Calculated properties

O4 Si1 W1 (F-43m, no. 216) | DFT (PBEsol) | calculated density: 3.435 g/cm³ | mean nearest-neighbor separation: 1.667 angstrom | lattice parameter along the a axis: 8.111 angstrom | mean bond length between the W site and its 4 nearest neighbours: 1.890 angstrom
In5As3Sb2 (R3m) | DFT (PBE) | volume per atom: 32.3 Å3/atom
B4 Fe2 Mo1 (Immm, no. 71) | MACE-MPA-0 (machine-learned potential) | volume per atom: 8.2 Å3/atom [experiment: volume = 8.47 Å³/atom (diffraction)]
lonsdaleite Ge, under biaxial strain of +3.6% in the (10-10) plane | DFT (PBE) (remark: without LO-TO splitting) | highest Γ-point phonon frequency: 264 1/cm [experiment: unstrained Ge (4-layer polytype, P63/mmc): highest zone-centre phonon = 299 cm⁻¹ (powder, Raman)]
Mn6 Mo1 O12 (R-3, no. 148) | PBE+U | formation energy from the elements: -1.96 eV atom⁻¹
Fe6 Si6 Ta1 (Cmmm, no. 65) | TPSS (remark: doubtful) | average DOS within approximately ±0.4 eV of the Fermi level: 0.800 states/eV per atom | largest local magnetic moment (spin contribution): 1.385 μB
CsCl-type TlBr (Pm-3m) | r2SCAN meta-GGA | elastic stiffness constant C<sub>44</sub>: 8.61 GPa | Poisson's ratio ν<sub>H</sub> in the Hill approximation: 0.317 | longitudinal wave velocity of the polycrystalline aggregate: 2.264 km/s | S-wave velocity of the polycrystalline material: 1.173 km/s | elastic Debye temperature θ<sub>D</sub>: 123.2 K [experiment: C44 = 7.5 GPa (CsCl type), Poisson's ratio = 0.323 (CsCl type, single crystal, 298 K, Hill average of single-crystal constants, ultrasonic pulse), longitudinal speed of sound = 2.139 km/s (CsCl type, single crystal, 300 K, Hill average of single-crystal constants, ultrasonic pulse), transverse speed of sound = 1.096 km/s (CsCl type, single crystal, 298 K, Hill average of single-crystal constants, ultrasonic pulse), Debye temperature = 114.5 K (CsCl type, single crystal, 300 K, from elastic constants, Hill average of single-crystal constants, ultrasonic pulse)]
hexagonal TaB<sub>2</sub> | PW91 | average DOS within approximately ±0.2 eV of the Fermi level: 0.343 states/eV per atom | average Fermi velocity: 8.573 10⁵ m/s
Ag1 S3 Ta1 (R3c, no. 161) | PBE0@PBE | calculated band-gap energy: 2.30 eV
Cr1 Nb2 Si6 (C222, no. 21) | DFT (PBEsol) | average DOS within approximately ±0.2 eV of the Fermi level: 0.417 states/eV per atom
PtAg (P-6m2), +1.5% uniaxial strain along [0001] | WC | average DOS within approximately ±0.2 eV of the Fermi level: 0.397 states/eV per atom | average Fermi velocity: 8.700 10⁵ m/s | energy difference ΔE with respect to the unstrained lattice: 2.006 meV atom⁻¹ | uniaxial stress (+ tensile, − compressive): 3.272 GPa
Co2 Fe2 Ni1 Pt1 (P4/mmm, no. 123) | EAM (force field) | volume per atom: 11.5 Å3/atom